Computed values

PdPt2NiGe2 (P3m1), at 3 GPa by DFT-PBEsol → density of states within about 0.2 eV of the Fermi energy 0.398 states/eV per atom
BaYPd4 (F-43m) by DFT-r2SCAN → density of states within about 0.2 eV of the Fermi energy 0.593 states/eV per atom
FeAu (R-3m) by r2SCAN+SOC → density of states within about 0.2 eV of the Fermi energy 0.811 states/eV per atom, largest atomic spin magnetic moment 3.125 μB, largest single-atom μ_orb (magnitude) 0.074 μB, energy per atom referenced to the P4/mmm structure 113.7 meV per atom; vs expt.: FeAu (P4/mmm): ordered moment = 2.5 μB (film, for Fe)
Cu₃InSn₃Bi (Pmm2), under an applied pressure of 1.5 GPa by DFT-r2SCAN (remark: doubtful: the k-mesh, or the interpolation on it, may be too coarse) → density of states within about 0.2 eV of the Fermi energy 0.329 states/eV per atom
Ba₅AuZn₄ (P4/mmm), -1.5% [100] uniaxial strain by BEEF-vdW → density of states within about 0.2 eV of the Fermi energy 0.906 states/eV per atom
VIr₂Co (Pmmn) by DFT-r2SCAN → density of states within about 0.2 eV of the Fermi energy 0.749 states/eV per atom
HfPtNi₄ (F-43m), applied [001]–[110] shear of +2.25% by vdW-DF2 → density of states within about 0.2 eV of the Fermi energy 0.977 states/eV per atom
FePt₂Ni (Pmmm) by WC → density of states within about 0.2 eV of the Fermi energy 1.147 states/eV per atom, Fermi velocity averaged over the Fermi surface 3.000 10⁵ m/s, spin polarization ratio near the Fermi energy -23.49 %, largest atomic spin magnetic moment 2.960 μB